Computed values

We ran sX-LDA on Pb5H10N2Te2 (C2/c) (at 6 GPa) and found that its calculated minimum direct energy gap is 0.927 eV.
When 15R-carborundum (uniaxial [1-100] strain of +0.8%) is calculated with r²SCAN, the average transverse strain is -0.104 %.
As measured, unstrained Zn2V2O7 (C2/m) has a volume of 12.71 Å³/atom (diffraction). When beta-Zn2V2O7 (C2/m) (-3% biaxial strain in the (001) plane) is calculated with HSE, the V/N is 12.1 Å³ per atom.
When CoN₂O₈Sr₂ (C2/m) (under 2 GPa) is calculated with LDA+U, the largest atomic spin magnetic moment is 2.550 μ_B.
When AsAuCa (P-6m2) is calculated with r²SCAN, the reflectivity R(λ = 589 nm) is 41.32 %, the real part of the complex refractive index at 589 nm is 3.899, the k (589 nm) is 1.605, the real part of the complex refractive index at 193 nm is 1.618 and the k (193 nm) is 1.437.
When Ag₄CoY₅ (P4/mmm) is calculated with GGA-PBEsol, the net magnetic moment μ is 0.06 μ_B/atom.
We ran TM on Al₃Co₄Ni (P4mm) (applied [001]–[100] shear of +1.12%) and found that its net magnetic moment μ is 0.63 μ_B/atom.
When Al₃As₃BN (Cm) is calculated with PET-MAD-S 1.6 (machine-learned potential), the polycrystalline shear modulus in the Voigt-Reuss-Hill approximation is 54.21 GPa, the polycrystalline Young's modulus (Hill) is 135.3 GPa, the Poisson's ratio (Hill) is 0.248, the polycrystalline longitudinal sound velocity is 6.376 km s⁻¹, the polycrystalline transverse sound velocity is 3.690 km s⁻¹ and the Debye temperature from elastic wave velocities is 472.1 K.
We ran GGA-PBEsol on Hg₆Mg₂Sr (Immm) (biaxially strained by +1.2% in the (001) plane) and found that its V/N is 24.1 Å³ per atom.
When Cr₄Se₈V (P-3m1) is calculated with SevenNet-l3i5 (machine-learned potential), the formation energy per atom is -0.56 eV atom⁻¹.
We ran B3LYP on Ga₂O₈SbTa (Cmmm) (under 6 GPa) and found that its calculated E_g is 3.78 eV.
When SnPbMg2Se2Te2 (P3m1) (-3% biaxial strain in the (0001) plane) is calculated with GGA-PBEsol, the hole effective mass m_h* harmonically averaged over directions is 0.515 mₑ, the median energy of optical transitions is 3.585 eV, the strain energy is 12.32 meV atom⁻¹ and the mean in-plane stress (negative in compression) is -2.108 GPa.
When C₈H₁₀ (Pbca) (biaxially strained by -4.5% in the (100) plane) is calculated with vdW-DF-cx, the calculated E_g is 5.65 eV.
When chromium monoselenide (P6₃/mmc) is calculated with LDA, the formation energy per atom is -0.15 eV atom⁻¹.
We ran rVV10 on C₁₀H₆B₂F₄N₄ (C2/m) (under 6 GPa) (remark: doubtful) and found that its average electron effective mass is 3.77 mₑ.
We ran GGA-PBEsol on GePtU (P-62m) and found that its crystallographic density D_x is 14.69 g/cm^3, its mean nearest-neighbour distance is 2.745 angstrom, its unit cell dimension a is 6.977 angstrom, its c-axis lattice parameter is 4.068 angstrom and its average of the 4 shortest interatomic distances from the Ge site is 2.672 angstrom.
We ran r²SCAN on Cl₄KTl (I4₁/a) (under biaxial strain of +4.5% in the (100) plane, other dimensions fixed) and found that its strain energy is 8.857 meV atom⁻¹ and its mean in-plane stress (negative in compression) is 1.051 GPa.
When F₆PdZr (R-3) (under 4.5 GPa) is calculated with r²SCAN, the reflectivity R(λ = 589 nm) is 4.003 %, the real part of the complex refractive index at 589 nm is 1.500, the k (589 nm) is 0.011, the real part of the complex refractive index at 193 nm is 1.339 and the k (193 nm) is 0.227.
When YSb (Fm-3m) is measured, the volume is 29.28 Å³/atom (diffraction). We ran GGA-PBEsol on CsCl-type YSb (Pm-3m) and found that its V/N is 26.3 Å³ per atom.
We ran Stillinger-Weber (force field) on Hg4S2SeTe (P3m1) and found that its V/N is 27.7 Å³ per atom.
When B₂BaHfO₆ (R-3) is calculated with GGA-PBEsol, the B_0 is 100 GPa.
We ran HSE on zinc metagermanate (Amm2) and found that its calculated E_g is 3.37 eV.
When Fe₆GaIn (P4/mmm) is calculated with optB86b-vdW, the near-Fermi-level density of states (DOS, window half-width ≈ 0.2 eV) is 0.471 states/eV per atom, the spin polarization around the Fermi energy is -49.04 % and the largest atomic spin magnetic moment is 2.406 μ_B.
We ran PET-OMAD-S (machine-learned potential) on As₄BeCdPb₂ (I-4) (uniaxial [110] strain of -1.2%) and found that its strain energy is 0.713 meV atom⁻¹ and its tension-positive uniaxial stress is -0.705 GPa.
We ran LDA on CuNi (P3m1) and found that its near-Fermi-level density of states (DOS, window half-width ≈ 0.2 eV) is 1.130 states/eV per atom, its average electron speed at the Fermi level is 2.501 10⁵ m/s, its spin polarization around the Fermi energy is -56.32 % and its largest atomic spin magnetic moment is 0.398 μ_B.
We ran PET-OMat-S (machine-learned potential) on Ti3VC2P2 (P-6m2) (P-6m2 order with 20% unlike pairs) and found that its polycrystalline transverse sound velocity is 5.213 km s⁻¹ and its Debye temperature from elastic wave velocities is 745.9 K.
When Be₂Hg₃S₅ (R3m) (uniaxial [0001] strain of -2%) is calculated with GGA-PBEsol, the V/N is 20.5 Å³ per atom.
When Li₃Te₄V (P-43m) is calculated with TASK, the hole effective mass m_h* harmonically averaged over directions is 1.227 mₑ.
We ran HSE on Al3PtAu2 (P4/mmm) and found that its V/N is 15.5 Å³ per atom.
We ran r2SCAN0 on GdRbSSe (P2/m) and found that its largest atomic spin magnetic moment is 7.046 μ_B.
We ran HSE on CuHgNaS₄Si (I-4) (using the CuAgHgSiS₄ cell parameters) and found that its calculated E_g is 1.89 eV.
We ran SCAN+rVV10 on cesium tetrafluoroantimonate (C2) (using the CsAsF₄ cell parameters) (remark: doubtful) and found that its hole effective mass m_h* harmonically averaged over directions is 3.841 mₑ.